Computed values

[PBE+D3(BJ)] In4TeSeS2 (Cm), sheet, 1 layer (remark: doubtful): electron affinity = 4.4 eV
[DFT (PBEsol)] chalcopyrite CuAlS2 (I-42d), (110) surface, 3.7 Å film: electron affinity = 3.3 eV
[DFT (PBEsol)] (10-10) MgLiP surface (P-62m), 22.7-Å-thick slab: electron affinity = 3.6 eV
[DFT (PBE)] (110) tetragonal silicon disulfide surface (I-42d), 6.0-Å-thick slab: electron affinity = 4.5 eV
[PBE+D3] InGaAlSb3 (Cm), (010) surface, 6.6 Å film: electron affinity = 4.5 eV
[SCAN] 2H-tungsten telluride (P6₃/mmc), freestanding sheet, thickness of 4 layers: electron affinity = 3.7 eV
[DFT-LDA] tungsten disulphide (P6₃/mmc), freestanding sheet, thickness of 2 layers: electron affinity = 4.1 eV; vs lab value: WS2 (R3m): electron affinity 3.62 eV (film, 1 layer, inverse photoemission with UPS)
[DFT-LDA] (0001) corundum-type indium sesquioxide surface (R-3c), 9.7-Å-thick slab: electron affinity = 5.6 eV; vs lab value: In2O3 (Ia-3): electron affinity 4.5 eV
[rSCAN] (010) Ga₂AlNP₂ surface (Cm), 7.3-Å-thick slab: electron affinity = 3.8 eV
[SCAN] ZrHfO4 (I-4m2), (100) surface, 8.1 Å film: electron affinity = 2.7 eV
[DFT (r2SCAN)] (010) Mg₂Zn₄S₃Te₃ surface (Cm), 12.4-Å-thick slab: electron affinity = 3.4 eV
[r²SCAN+rVV10] InSbSeTe₂ (R3m), freestanding sheet, 1L nanosheet (remark: doubtful): electron affinity = 4.4 eV